Simulation summary

compound	space group	case	experimental value	functional	remark	work function Φ [eV]
RhPt2Bi4	-	(001) surface slab, about 12 Å thick (on the ordered crystal's own axes), with As for the outermost Bi	-	DFT-r2SCAN	-	4.94
MgTiAu4 (110)	P4/mmm	4.8 Å film	-	DFT-HSE06	-	4.52
Y3PtIn3Sn2 (10-10)	P-62m	6.5 Å film	-	rev-vdW-DF2	doubtful	3.79
RhCo4Pt3 (010)	C2/m	4.0 Å film	-	DFT-r2SCAN	-	4.70
Pt2Au	-	(0001) surface slab, about 14 Å thick ({111} on the underlying cubic axes)	-	DFT-r2SCAN	-	5.91
NbAuAl (11-20)	P63/mmc	6.6 Å film	-	DFT-PBEsol	-	4.69
Pt5Cu7 (010)	C2/m	8.1 Å film	-	DFT-HSE06	-	4.69
SrHfB2C2 (11-20)	P-3m1	4.4 Å film	-	DFT-PBEsol	-	2.68
V5Se2S2	C2/m	(001) surface, 6.4 Å film	-	r2SCAN+D3(BJ)	doubtful	3.75
Sc3Cu4Si2 (10-10)	P-62m	16.4 Å film	-	DFT-HSE06	-	3.48
4Hb-TaS2	P63/mmc	ultrathin sheet, 2 layers	TaS2 (P-3m1): work function 5.2 eV	r2SCAN+D3(BJ)	doubtful	6.08
ScRuCoP2 (100)	I-4m2	7.6 Å film	-	DFT-r2SCAN	-	4.44